Simulation summary

UNi2P2 [I4/mmm] by HSE06 => average DOS within approximately ±0.4 eV of the Fermi level 0.352 states/eV per atom, spin polarization P close to the Fermi level 16.71 %, largest atomic spin magnetic moment 2.035 Bohr magnetons
IrRh2Zn [I-4m2], neutral antisite rhodium on the zinc sublattice, supercell size: 32 atoms by r2SCAN => average DOS within approximately ±0.4 eV of the Fermi level 0.801 states/eV per atom
TiRh4Zn2Al [P4/mmm], Ta substituting for Ti, 1 in 4 by r²SCAN+SOC => average DOS within approximately ±0.4 eV of the Fermi level 0.215 states/eV per atom
Zr2Pt3NiSi4 [P-4m2], neutral Pt vacancy (5-fold site), 40-atom cell by LDA => average DOS within approximately ±0.4 eV of the Fermi level 0.473 states/eV per atom
TaNbW2S8 [P-6m2], Sb substituting for S (site 2 of 4), 1 in 24 by optB88-vdW => average DOS within approximately ±0.4 eV of the Fermi level 0.514 states/eV per atom
Na6CdGe2 [C2/m], substitutional aluminum impurity at the cadmium site, 1-in-4 replacement by PBEsol => average DOS within approximately ±0.4 eV of the Fermi level 0.230 states/eV per atom
TiTaAl4 [Cmcm], neutral hydrogen interstitial defect, supercell size: 36 atoms by r2SCAN => average DOS within approximately ±0.4 eV of the Fermi level 0.415 states/eV per atom
Sc3SnCN [P-3m1], neutral antisite scandium on the tin sublattice, supercell size: 36 atoms by optB88-vdW (remark: doubtful: the average over energy may be far from the value at the Fermi level itself, and can even change the other way) => average DOS within approximately ±0.4 eV of the Fermi level 0.431 states/eV per atom
Ta2Ru3Co3 [P4mm], Ni substituting for Co (next to 4 Co, 4 Ru and 4 Ta), 1 in 12 by PBEsol => average DOS within approximately ±0.4 eV of the Fermi level 1.081 states/eV per atom
CsCl-type rhodium aluminide by PBEsol => average DOS within approximately ±0.4 eV of the Fermi level 0.327 states/eV per atom
Hf3ZrC2Sn2 [P3m1], neutral C vacancy (next to 6 Hf), 32-atom cell by r2SCAN => average DOS within approximately ±0.4 eV of the Fermi level 0.411 states/eV per atom
TiNi2Al5 [P2/m], substitutional gallium impurity at the aluminum site (site 3 of 4), 1-in-20 replacement by r2SCAN => average DOS within approximately ±0.4 eV of the Fermi level 0.551 states/eV per atom
Ag6InSn [P-6m2], Bi substituting for Sn, 1 in 6 by r2SCAN => average DOS within approximately ±0.4 eV of the Fermi level 0.279 states/eV per atom
SrYMg4Pt2 [Pm] by rev-vdW-DF2 => average DOS within approximately ±0.4 eV of the Fermi level 0.539 states/eV per atom
MgVRu2 [P4/mmm], neutral Mg-on-V antisite, 32-atom cell by HSE06 => average DOS within approximately ±0.4 eV of the Fermi level 0.587 states/eV per atom
Sc7CBr12 [R3], Bi substituting for Sc (6-fold site), 7.14% Bi by r2SCAN (remark: doubtful: a missing or small moment may come from starting with too little spin, or none) => average DOS within approximately ±0.4 eV of the Fermi level 0.391 states/eV per atom
Sc4FeCu3 [Pmmm] by PBEsol => average DOS within approximately ±0.4 eV of the Fermi level 0.781 states/eV per atom
BaCa2Mg2In2 [R-3m], substitutional germanium impurity at the indium site, 1-in-8 replacement by MS0 => average DOS within approximately ±0.4 eV of the Fermi level 0.510 states/eV per atom
Bi10Te3 [R-3m] by rVV10 => average DOS within approximately ±0.4 eV of the Fermi level 0.208 states/eV per atom
Sc5P4O [I4], V substituting for Sc (13-fold site), 1 in 15 by SOGGA11 => average DOS within approximately ±0.4 eV of the Fermi level 0.274 states/eV per atom, spin polarization P close to the Fermi level 22.99 %, total spin moment per cell 2.274 Bohr magnetons, largest atomic spin magnetic moment 1.786 Bohr magnetons
MoCoP [Pnma] by TASK => average DOS within approximately ±0.4 eV of the Fermi level 0.589 states/eV per atom
PtPd3Te8 [C2/m], substitutional bromine impurity at the tellurium site (site 2 of 3), 1-in-24 replacement by r2SCAN => average DOS within approximately ±0.4 eV of the Fermi level 0.441 states/eV per atom
Ni5GaBi [P4/mmm] by r2SCAN => average DOS within approximately ±0.4 eV of the Fermi level 0.674 states/eV per atom
Sn4Ge3 [P1], neutral germanium monovacancy (site 1 of 6), supercell size: 28 atoms by PBEsol (remark: doubtful: a label or description may not fit the structure that was computed) => average DOS within approximately ±0.4 eV of the Fermi level 0.295 states/eV per atom
Ti4CrWGa4 [P4/m] by r2SCAN => average DOS within approximately ±0.4 eV of the Fermi level 0.572 states/eV per atom, spin polarization P close to the Fermi level -16.48 %, largest atomic spin magnetic moment 3.512 Bohr magnetons, alloy formation enthalpy from the P4/mbm parent compounds Ti2CrGa2 and Ti2WGa2 -30.80 meV per atom
L10 CoPt [P4/mmm] by WC => average DOS within approximately ±0.4 eV of the Fermi level 1.185 states/eV per atom, spin polarization P close to the Fermi level -56.70 %, largest atomic spin magnetic moment 1.922 Bohr magnetons [measured: ordered moment = 1.7 μB (for Co, on a powder)]
CaZn4Ge3 [P4/mmm], substitutional gallium impurity at the germanium site (5-fold site), 1-in-12 replacement by PBEsol+D3(BJ) => average DOS within approximately ±0.4 eV of the Fermi level 0.207 states/eV per atom
Ta8CaPd7 [Cm], near pair by HSE06 => average DOS within approximately ±0.4 eV of the Fermi level 0.543 states/eV per atom
Sr4GaBi [C2/c], substitutional indium impurity at the bismuth site, 1-in-4 replacement by PBEsol => average DOS within approximately ±0.4 eV of the Fermi level 0.800 states/eV per atom
Sr5InGe2 [Fmmm], neutral indium monovacancy, supercell size: 32 atoms by HSE06 => average DOS within approximately ±0.4 eV of the Fermi level 0.490 states/eV per atom
Nb3WMo2 [Cmmm], neutral antisite niobium on the molybdenum sublattice, supercell size: 24 atoms by HSE12 => average DOS within approximately ±0.4 eV of the Fermi level 0.622 states/eV per atom
IrCo7 [Fm-3m], Ni substituting for Co (next to 12 Co), 1 in 28 by HSE03 => average DOS within approximately ±0.4 eV of the Fermi level 0.314 states/eV per atom, spin polarization P close to the Fermi level -49.64 %, total spin moment per cell 59.07 Bohr magnetons, largest atomic spin magnetic moment 2.117 Bohr magnetons